Simulation summary

Compound & Symmetry & Case & Theory & Remark & Result & lab value \\
\hline
Sn2RhMgBa2 & P4/nmm & - & r²SCAN & - & ΔHf -0.65 eV/atom & - \\
Ni3NaF12 & P-1 & - & r2SCAN+U & - & ΔHf -1.78 eV/atom & - \\
Cs3Th2Cl9 & P63/mmc & - & r2SCAN+rVV10 & - & V/N 33.3 Å3/atom & - \\
molybdenum trifluoride (MoF3) & Cmmm & - & HSE & - & V/N 16.3 Å3/atom & MoF3 (Pm-3m): volume = 14.81 Å³/atom (diffraction) \\
MnKSbF6 & C2/m & - & r2SCAN+rVV10 & the magnetic order is undecided & magnetization M 0.56 μB/atom & - \\
Eu4CaBr4F6 & P-3m1 & - & r²SCAN & - & crystal density 5.12 g/cm³; signed distance to the hull of all other phases (positive above) 116 meV/atom; cohesive energy 4.79 eV/atom & - \\
cubic perovskite rubidium cadmium chloride & - & - & HSE & - & computed minimum direct band gap 3.94 eV & - \\
silver tetraiodomercurate (Ag2HgI4) & I-4 & gap: HSE06, wavelength: 450, thickness: 500 & r2SCAN+rVV10 with independent particles and HSE06's gap, at long wavelengths & - & static refractive index in the independent-particle approximation 2.28; zero-frequency birefringence at the independent-particle level 0.008 & - \\
CsClF & I4/mcm & - & r²SCAN & - & crystal density 3.61 g/cm³; signed distance to the hull of all other phases (positive above) 81 meV/atom; cohesive energy 2.88 eV/atom & - \\
ZrInKS4 & P2_1/m & - & GGA-PBE & - & crystal density 3.22 g/cm³; signed distance to the hull of all other phases (positive above) 8 meV/atom; cohesive energy 4.30 eV/atom & - \\
Rh3HfB & Pm-3m & - & r²SCAN & - & V/N 13.8 Å3/atom & - \\
potassium auride (KAu) & Fm-3m & - & an optimally tuned hybrid (PBE-based) & - & SR exact-exchange weight from optimal tuning 48.1 %; position variance ⟨r²⟩ − ⟨r⟩² of the tuning Wannier function 3.71 Å² & - \\
FeRbIO6 & P312 & - & r²SCAN & - & crystal density 4.34 g/cm³; signed distance to the hull of all other phases (positive above) 12 meV/atom; cohesive energy 3.66 eV/atom & - \\
V3Ti3Sb2 & R32 & - & GGA-PBE & - & magnetization M 0.00 μB/atom & - \\
ScVH4 & I41/amd & - & r²SCAN & - & ΔHf -0.49 eV/atom & - \\
NiZr2As2 & P6_3/mmc & - & r²SCAN & - & crystal density 7.41 g/cm³; signed distance to the hull of all other phases (positive above) -33 meV/atom; cohesive energy 5.50 eV/atom; Fermi-level density of states 0.16 per eV per atom & - \\